Computed values

## Ge3P4 [Fd-3m]
SevenNet-0 (machine-learned potential) results
V/N: 19.5 Å³/atom

## hafnium titanate [I-4m2]
PBE results
V/N: 12.9 Å³/atom

## Dy7Co4InGe12 [P4/m]
PBE results
V/N: 18.9 Å³/atom
experimental value: volume = 18.66 Å³/atom (293 K, diffraction)

## KYBiTaO6 [P4mm]
PBE results
V/N: 17.4 Å³/atom

## Cu2PbGeS4 [I-4], +2.4% (001) biaxial strain
PBEsol results
V/N: 21.4 Å³/atom

## Al4ZrC4 [P-3m1], +1% uniaxial strain along [1-100]
PET-MAD-S 1.6 (machine-learned potential) results
V/N: 11.9 Å³/atom

## M'-yttrium orthotantalate [P2/c]
SevenNet-l3i5 (machine-learned potential) results
V/N: 12.7 Å³/atom
experimental value: volume = 12.22 Å³/atom (diffraction)

## cubic zinc telluride
r²SCAN results
V/N: 28.6 Å³/atom
experimental value: volume = 28.22 Å³/atom (diffraction)